| Formula | Symmetry | Case | measured | Functional | Remark | Result |
|---|---|---|---|---|---|---|
| hexagonal Ni3N | P6322 | (0001) plane strained biaxially by -1% | - | PBE+rVV10L | - | calculated band gap 0.0 eV |
| cubic ErNbMo4 | F-43m | - | - | PET-OMat-S (machine-learned potential) | - | lowest optical phonon frequency at Γ (imaginary shown as negative) 143.6 cm^-1 |
| monoclinic Ti2TaVC4 | C2/m | (001) plane strained biaxially by -1.5% | - | SevenNet-l3i5 (machine-learned potential) | - | E_strained − E_unstrained 8.190 meV/atom; direction-averaged in-plane stress σip (positive for tension) -8.673 GPa |
| B2 ScAg | Pm-3m | - | a = 3.412 Å (CsCl type, 298 K) | r2SCAN meta-GGA | - | mass density 6.345 g/cm³; average nearest-neighbour interatomic distance 2.962 Å; lattice parameter a 3.420 Å; mean distance d_avg of the 8 nearest atoms from the Sc site 2.962 Å |
| tetragonal PbSnO2 | P4/nmm | - | - | r²SCAN+rVV10 | - | C33 29.90 GPa; C44 24.27 GPa; ν_VRH 0.273 |
| hexagonal Ga2AlN3 | P63mc | - | - | r2SCAN meta-GGA | doubtful: it includes the strain energy of another functional's geometry | enthalpy of formation -1.0 eV per atom |
| cubic BaSrTi2O6 | Fm-3m | - | - | MACE-MPA-0 (machine-learned potential) | - | enthalpy of formation -3.3 eV per atom |
| monoclinic SrNiInF7 | C2/c | - | - | PBE+U | - | lattice parameter a 9.503 Å; lattice parameter b 9.471 Å; c 7.656 Å; conventional unit cell angle β 128.0 degrees |
| orthorhombic TiNbGe2Si2 | F222 | +2% [010] uniaxial strain, lateral dimensions fixed | - | GGA-PBEsol | - | mean density of states in a window of roughly ±0.2 eV centred on EF 0.294 states/eV per atom; E_strained − E_unstrained 5.370 meV/atom; uniaxial stress (+ tensile, − compressive) 5.570 GPa |
| tetragonal ordered Sr0.5Ba0.5F2 | P4/mmm | - | - | r²SCAN+D3(BJ) | - | electron band mass 0.57 m_0 |
| rhombohedral PtCoNi6 | R-3m | - | - | PET-OMat-S (machine-learned potential) | - | enthalpy of formation 0.1 eV per atom |
| SrFCl | P4/nmm | on the lattice of BaFCl | - | GGA-PBE | - | C11 40.26 GPa; C12 5.35 GPa; C13 10.97 GPa; C33 -4.54 GPa; C44 6.49 GPa |
| rutile TiO2 | - | under biaxial strain of +3% in the (110) plane, other dimensions fixed | unstrained TiO2 (rutile, P42/mnm): band gap = 3.0 eV (bulk) | GGA-PBEsol | - | calculated band gap 1.8 eV |
| hexagonal Pd6GeSi2 | P-62m | (0001) plane strained biaxially by +3% | - | MACE-MPA-0 (machine-learned potential) | - | E_strained − E_unstrained 6.806 meV/atom; direction-averaged in-plane stress σip (positive for tension) 2.275 GPa |
| monoclinic SbCrF7 | P21/m | - | - | PBE+U | - | lattice parameter a 5.392 Å; lattice parameter b 8.504 Å; c 5.486 Å; conventional unit cell angle β 92.90 degrees |
| Li2ZrF6 | P-31m | - | - | GW (G0W0 from PBEsol) | - | calculated band gap 11.1 eV |
| Nb2O5 | Pbam | - | Nb2O5 (orthorhombic, Pbam): band gap = 3.5 eV | HSE06@PBE | - | calculated minimum direct band gap 4.527 eV |
| 4H-SiC | - | under an applied pressure of 4 GPa | SiC (R3m) at ambient pressure: volume = 10.36 Å³/atom (diffraction) | GFN1-xTB (tight binding) | - | volume per atom 11 Å^3/atom |
| cubic CaFeH3 | Pm-3m | - | - | DFT-LDA | - | maximum spin magnetic moment on a single atom 0.886 μB |
| orthorhombic LiTaO3 | Pnma | - | LiTaO3 (trigonal, R3c): density = 7.45 g/cm³ (single crystal, 298 K) | GGA-PBEsol | - | lattice parameter a 5.072 Å; lattice parameter b 8.535 Å; c 4.693 Å; mass density 7.711 g/cm³; average nearest-neighbour interatomic distance 1.927 Å; minimum pair distance r_min around Ta sites 1.919 Å |
| ε-GaTe | P-6m2 | - | GaTe (C2/m): volume = 29.94 Å³/atom (diffraction) | revPBE+D3 | - | volume per atom 32 Å^3/atom |
| CaBe2Ge2-type SrPt2As2 | - | - | - | GGA-PBEsol | - | lattice parameter a 4.433 Å; c 9.971 Å; mass density 10.64 g/cm³; average nearest-neighbour interatomic distance 2.675 Å; minimum first-shell distance around As 2.472 Å; maximum first-shell bond length around arsenic 2.569 Å |
| TiSn2S6 | - | free-standing 2D crystal, biaxially strained in plane by -1.5% | - | GGA-PBEsol | - | E_strained − E_unstrained 5.531 meV/atom; avg. in-plane σ2D (tension > 0) -1.441 N/m |
| tetragonal CuO | P42/mmc | - | - | PBE+D4 | - | lowest optical phonon frequency at Γ (imaginary shown as negative) 167.4 cm^-1 |